First-principles data

DFT (PBEsol) gives Hf2NiSi2 in P4/mbm, No. 127 a mean density of states in a window of roughly ±0.2 eV centred on EF of 0.400 states/eV per atom, a Hill-averaged shear modulus GH of 100.4 GPa, a Young's modulus E in the Hill approximation of 251.9 GPa, a single-crystal elastic constant C11 of 259.1 GPa, a single-crystal elastic constant C12 of 120.2 GPa and a single-crystal elastic constant C13 of 126.9 GPa. hybrid DFT (HSE06) gives a neutral Cd vacancy (next to 2 Se and 2 Te) in Cd2Zn2SeTe3 in Pm (32-atom cell, from the pure elements) (remark: doubtful: it includes the strain energy of another functional's geometry) an energy of formation of 3.6 eV. hybrid DFT (HSE06) gives a (010) slab of KZrSe2F in P21/m, No. 11 (5.7 Å thick) an ionization potential (IP) of 5.3 eV. BEEF-vdW gives a neutral C vacancy in Y5C in R-3m (24-atom cell) a mean density of states in a window of roughly ±0.4 eV centred on EF of 1.386 states/eV per atom. DFT (r2SCAN) predicts that substitutional nickel on the gold site (14-fold site) in Mg2Au3Ag3 in Immm, No. 71 (on 1 of 12 sublattice sites) has a mean density of states in a window of roughly ±0.4 eV centred on EF of 0.288 states/eV per atom. LAK predicts that the (100) surface of Hg2SeTe in Pmn21 (13.4 Å film) has an ionization potential (IP) of 5.2 eV. hybrid DFT (HSE06) gives a (110) slab of Nb5W4Mo in P4/mmm, No. 123 (6.8 Å thick) (remark: doubtful: it includes the strain energy of another functional's geometry) a surface formation energy of 3.1 J m⁻². revTPSS predicts that a neutral Ge vacancy (site 6 of 13) in Sn3Ge13 in Cm (48-atom cell) has a mean density of states in a window of roughly ±0.4 eV centred on EF of 0.167 states/eV per atom. hybrid DFT (HSE06) predicts that neutral antisite selenium on the mercury sublattice (site 2 of 2) in Hg2Zn3Se5 in Cm, No. 8 (simulation box of 30 atoms) has a mean outward relaxation of the nearest neighbours around the defect of 0.015 Å and a largest host-atom relaxation distance of 1.194 Å. PBEsol+D3(BJ) predicts that neutral antisite magnesium on the indium sublattice (site 2 of 2) in MgIn2SnO6 in R3, No. 146 (40 atoms per supercell, pure elements as reference) (remark: doubtful: it includes the strain energy of another functional's geometry) has an energy of formation of -0.2 eV. hybrid DFT (HSE06) predicts that Ge substituting for In (site 4 of 6) in In6AlSb7 in Cm (1 in 18) (remark: doubtful: it includes the strain energy of another functional's geometry) has a substitution energy E_sub of 1.3 eV. hybrid DFT (HSE06) predicts that the (11-20) surface of Ru3Ir in P-6m2 (4.0 Å film) (remark: doubtful) has a mean density of states in a window of roughly ±0.2 eV centred on EF of 1.028 states/eV per atom. revPBE0 predicts that Na3VO3S in R3c has a calculated largest Eg near the Fermi energy of 5.125 eV and a calculated highest occupied to lowest unoccupied eigenvalue gap of 5.125 eV. hybrid DFT (HSE06) gives neutral hydrogen at an interstitial site in SnSiO4 in Cmmm, No. 65 (24 atoms per supercell, pure elements as reference) (remark: doubtful: it includes the strain energy of another functional's geometry) an energy of formation of 2.4 eV. OFR2 gives a (10-10) slab of HfPdSi in P-62m, No. 189 (18.9 Å thick) a calculated energy gap of 0.0 eV. HSE06+D3(BJ) gives Mo2Se3Te in P-6m2, No. 187 a calculated largest Eg near the Fermi energy of 0.955 eV and a calculated highest occupied to lowest unoccupied eigenvalue gap of 0.955 eV. Experiment gives Mo2Se3Te (alloy, P63/mmc) an optical gap of 1.42 eV (1 layer, photoluminescence peak). SG4 predicts that a (10-10) slab of HfNiGa in P-62m, No. 189 (17.6 Å thick) (remark: doubtful: it includes the strain energy of another functional's geometry) has a surface formation energy of 2.5 J m⁻². DFT (PBEsol) gives Fe substituting for Nb in Nb3In in Pm-3n (1 in 24) (remark: doubtful) a total spin moment ms of the cell of 1.746 Bohr magnetons. hybrid DFT (HSE06) predicts that substitutional niobium on the tungsten site (site 1 of 3) in Ta3W3Mo in Cm, No. 8 (on 1 of 12 sublattice sites) has a mean density of states in a window of roughly ±0.4 eV centred on EF of 0.575 states/eV per atom. optB88-vdW predicts that BaGaAl in P4/nmm, No. 129 (remark: doubtful: it includes the strain energy of another functional's geometry) has a ΔHf of -0.5 eV atom⁻¹. HSE06+D3 predicts that a nanosheet of MoSTe in Pmmn, No. 59 (1L) has a cleavage energy of 0.3 J m⁻². hybrid DFT (HSE06) predicts that a (110) slab of Ba2AuSb in Fm-3m, No. 225 (11.5 Å thick) has an ionization potential (IP) of 3.2 eV. HSE12s gives a (010) slab of Ta2Rh3 in Fdd2, No. 43 (6.6 Å thick) (remark: doubtful: it includes the strain energy of another functional's geometry) a surface formation energy of 2.9 J m⁻². BEEF-vdW predicts that a (001) slab of ferberite (FeWO4) (4.9 Å thick) has a net magnetization of 0.7 μB per atom.